DFT results

trigonal InGa3N2As2 [P3m1, trigonal], neutral indium vacancy defect (VIn), 32-atom cell, μi = μi(pure element) by PET-OMat-S (machine-learned potential) -> formation energy E_f -1.3 eV
Zr3Ru2Si4 [C2/m] by mBEEF -> calculated energy band gap 0.0 eV
orthorhombic NbNi4 [Imma, orthorhombic], (001) slab, d_slab = 12.2 Å by HSE06 -> electron work function 4.6 eV
orthorhombic ScTeSe [Cmcm, orthorhombic] by r²SCAN -> density of states within about 0.4 eV of the Fermi energy 0.232 states/eV per atom
Fe2PtNi [R-3m], (11-20) surface, 6.5 Å film by PBEsol -> magnetization M 1.7 μ_B/atom
monoclinic NbAs2 (niobium diarsenide) [C2/m, monoclinic], (110) slab, d_slab = 9.3 Å by r²SCAN -> calculated energy band gap 0.0 eV [lab value: bulk NbAs2 (C2/m): band gap = 0 eV (a metal, no gap)]
orthorhombic ScSbTe3 [Pnma, orthorhombic], yttrium atom occupying a scandium lattice site (YSc), 12.5% Y doping by r²SCAN -> calculated max. energy gap near EF 0.847 eV, calculated energy gap between occupied and unoccupied states 0.847 eV
monoclinic CdS (cadmium monosulfide) [Cm, monoclinic], phosphorus atom occupying a sulfur lattice site (PS) (site 4 of 6), 1 in every 24 substituted by r²SCAN+D4 -> energy of substitution 2.7 eV
orthorhombic K2PdTe2 [Immm, orthorhombic] by HSE06 (remark: doubtful) -> hole eff. mass (directional harmonic avg.) 0.473 m_0
PtNi4Cu4 [I4/mmm], (100) surface, 7.6 Å film by r²SCAN -> density of states within about 0.2 eV of the Fermi energy 0.664 states/eV per atom, spin polarization around the Fermi energy -47.95 %, largest single-site spin moment (m_max) 0.879 μ_B
ZnAl2O4 spinel [Fd-3m] by HISS -> calculated max. energy gap near EF 7.125 eV, calculated energy gap between occupied and unoccupied states 7.125 eV
rhombohedral V6Fe7 [R-3m, rhombohedral] by PBEsol+DMFT -> max. long-lived d moment (PM state) 0.683 μ_B, largest instantaneous d-electron local moment 2.017 μ_B, effective mass enhancement 1.720
tetragonal LaYBC2 [I4mm, tetragonal], (100) slab, d_slab = 7.5 Å by WC -> density of states within about 0.2 eV of the Fermi energy 0.534 states/eV per atom
cubic ScAgCuIn [F-43m, cubic], (110) slab, d_slab = 9.2 Å by r²SCAN+D3(BJ) -> electron work function 4.1 eV
SrAuP [I-4m2] by r²SCAN -> density of states within about 0.4 eV of the Fermi energy 0.177 states/eV per atom
tetragonal Cs2AuH5 [I4mm, tetragonal], (100) slab, d_slab = 9.3 Å by WC (remark: doubtful: it includes the strain energy of another functional's geometry) -> surface energy σ 0.1 J/m²
orthorhombic CoGe (cobalt monogermanide) [Pnma, orthorhombic], (001) slab, d_slab = 12.1 Å by optB86b-vdW -> density of states within about 0.2 eV of the Fermi energy 0.761 states/eV per atom
triclinic HfAt4 [P-1, triclinic], bismuth atom occupying a hafnium lattice site (BiHf), 1 in every 6 substituted by HSE06+D3(BJ) -> calculated max. energy gap near EF 2.284 eV, calculated energy gap between occupied and unoccupied states 0.000 eV
trigonal Ga3Al2BAs6 [P3m1, trigonal], germanium atom occupying an aluminum lattice site (GeAl) (site 1 of 2), 1 in every 6 substituted by M06-SX (remark: doubtful) -> total magnetic moment per cell 0.500 μ_B, largest single-site spin moment (m_max) 0.060 μ_B
orthorhombic Fe7Co [Pmmm, orthorhombic], neutral cobalt vacancy defect (VCo), 32-atom supercell by PBEsol -> density of states within about 0.4 eV of the Fermi energy 0.931 states/eV per atom, spin polarization around the Fermi energy 20.96 %, total magnetic moment per cell 67.84 μ_B, largest single-site spin moment (m_max) 2.564 μ_B
tetragonal Ti2V2N [P4/mmm, tetragonal] by HSE06 -> calculated energy band gap 0.0 eV
tetragonal W8Mo [I4/mmm, tetragonal], (110) slab, d_slab = 20.0 Å by SCAN+rVV10 -> electron work function 5.0 eV
orthorhombic TiNbPd2Si2 [Pmn21, orthorhombic] by r²SCAN (remark: doubtful: the average over energy may be far from the value at the Fermi level itself, and can even change the other way) -> density of states within about 0.4 eV of the Fermi energy 0.533 states/eV per atom
tetragonal Ru4AuAl5 [P4/mmm, tetragonal] by PET-OMat-S (machine-learned potential) -> cell volume per atom 14 A^3/atom
orthorhombic CuGa2AsSe2 [Cmc21, orthorhombic], (110) slab, d_slab = 11.9 Å by LDA+U (remark: doubtful: it includes the strain energy of another functional's geometry) -> surface energy σ 0.5 J/m²
pyrite platinum diphosphide, neutral hydrogen in an interstitial position (H_{i}), supercell of 24 atoms, under phosphorus-rich conditions by PBEsol -> formation energy E_f 2.0 eV
tetragonal Nb3Mo2 [I4/mmm, tetragonal], neutral molybdenum vacancy defect (VMo), supercell of 25 atoms, under molybdenum-rich conditions by PBEsol -> formation energy E_f 3.1 eV
monoclinic RbLiCdS2 [C2/m, monoclinic], (010) slab, d_slab = 6.3 Å by PBEsol -> ionisation energy 4.4 eV
monoclinic Na2Te3Mo3O16 [C2, monoclinic], neutral oxygen vacancy defect (VO) (site 6 of 8), 24-atom supercell by HSE06 (remark: doubtful: the run may have ended in a false, metastable or unconverged electronic or spin state) -> calculated max. energy gap near EF 2.330 eV, calculated energy gap between occupied and unoccupied states 2.330 eV, total magnetic moment per cell 2 μ_B [lab value: undoped Na2Te3Mo3O16 (C2): band gap = 2.95 eV]
tetragonal BaCuSi [P4/nmm, tetragonal] by HSE06 (remark: doubtful: it includes the strain energy of another functional's geometry) -> ΔHf -0.3 eV per atom
monoclinic NiCu2Sn4 [C2/m, monoclinic], (001) slab, d_slab = 5.1 Å by r²SCAN+rVV10 (remark: doubtful) -> electron work function 4.4 eV
Ti3Ta2NbRu6 [Fmm2], Hf substituting for Ti (site 3 of 3), 1 in 6 by r²SCAN+D3(BJ) -> energy of substitution 0.2 eV